Calculated properties

WFeCu2Sb2 (P4mm) (+1.5% uniaxial strain along [110]) was studied in PBEsol, where its maximum atom-resolved spin moment equals 1.811 μB, its energy difference ΔE with respect to the unstrained lattice equals 2.156 meV per atom and its stress along the uniaxial loading direction (positive for tension) equals 2.885 GPa.
Within PBEsol+U, cubic cobalt(II,III) oxide is found to have a maximum atom-resolved spin moment of 2.985 μB. Experiment gives Co3O4 (Fd-3m) an ordered moment of 3.02 μB (normal spinel, for Co).